Computed values

Crystal; Symmetry; Case; lab value; Functional; Remark; Result
LaFeO3 (lanthanum iron oxide); P4/mbm; -; LaFeO3 (Pnma): ordered moment = 4 μB (for Fe, 290 K, neutron powder diffraction); PBEsol; -; "electronic density of states near the Fermi level (within about 0.2 eV) 0.517 states/eV per atom; DOS spin polarization near EF -59.51 %; maximum spin magnetic moment on a single atom 2.409 μ_B"
ordered Ge1.5Si1.5C; Pmm2; uniaxial strain ∥ [001]: -2.4%; -; WC; -; electronic density of states near the Fermi level (within about 0.2 eV) 0.035 states/eV per atom
C6H4N2O; P21/c; -; -; r²SCAN+D3(BJ); doubtful; electron effective mass 4.70 mₑ
Ba2TlP2 (barium thallium phosphide); Cmc21; -; -; optB88-vdW; doubtful: it includes the strain energy of another functional's geometry; formation energy from the elements -0.87 eV per atom